Simulation summary

Within DFT (PBE), Ca3BiPO7 [I4mm] is found to have a density of 4.441 g/cm³, a mean distance to the nearest neighbour of 1.982 Å, a lattice constant a of 3.654 Å, a lattice constant c of 26.45 Å and a mean distance from the P site to its 6 nearest neighbours of 1.768 Å.
Within PET-MAD-S 1.6 (machine-learned potential), ScInGaN3 [P3m1] (+0.75% uniaxial strain along [1-100]) is found to have an energy relative to the unstrained cell of 0.385 meV/atom and a uniaxial stress, positive in tension of 1.254 GPa.
Pt6GeSi [P4/mmm] (at 1.5 GPa) was studied in LAK, where its density of states within about 0.2 eV of the Fermi level equals 0.337 states/eV per atom.
SrLuCuS3 [Cmcm] was studied in AM05, where its volume equals 20.5 Å³/atom. Experimentally, SrLuCuS3 (Cmcm) has a volume of 21.15 Å³/atom (298 K, diffraction).